- niobium dioxyfluoride (P6̄m2, hexagonal): r2SCAN+rVV10 V/N 16.2 Å^3/atom
- MgTa₃H₄ (C2/m, monoclinic): DFT (r2SCAN) V/N 10.5 Å^3/atom
- K₂Hf(BO₃)₂ (R3̄m, rhombohedral): DFT (r2SCAN) V/N 12.7 Å^3/atom
- ThNiC (P42/mmc): DFT (r2SCAN) V/N 16.7 Å^3/atom
- Li4CuCl5 (I4/mmm): r2SCAN+rVV10 V/N 16.3 Å^3/atom
- orthorhombic Sr2Si (Pnma): r2SCAN+rVV10 V/N 32.9 Å^3/atom [lab value: volume 33.35 Å³/atom (diffraction)]
- terbium oxychloride (R3̄m, rhombohedral): r2SCAN+rVV10 V/N 19.4 Å^3/atom
- LuPdSn (P6̄2m, hexagonal): DFT (r2SCAN) V/N 20.8 Å^3/atom
- NiAuZn (P4mm, tetragonal): DFT (r2SCAN) V/N 13.7 Å^3/atom
- Li₂GeWO₆ (R3, rhombohedral): DFT-PBEsol V/N 9.5 Å^3/atom
- KMn₂SbSe (I4mm, tetragonal): DFT (r2SCAN) V/N 26.8 Å^3/atom
- SnAs₂S (Pmn2₁, orthorhombic): r2SCAN+rVV10 V/N 24.0 Å^3/atom
- RbCaH₂F (P4/mmm, tetragonal): r2SCAN+rVV10 V/N 17.7 Å^3/atom
- Nb₂SiS (P6̄m2, hexagonal): DFT (r2SCAN) V/N 16.2 Å^3/atom
- Ag₆In₂H (Fm3̄m, cubic): DFT (r2SCAN) V/N 16.7 Å^3/atom
- MgSnSb₂Br₄ (P3m1, trigonal): HSE06+D3 V/N 30.2 Å^3/atom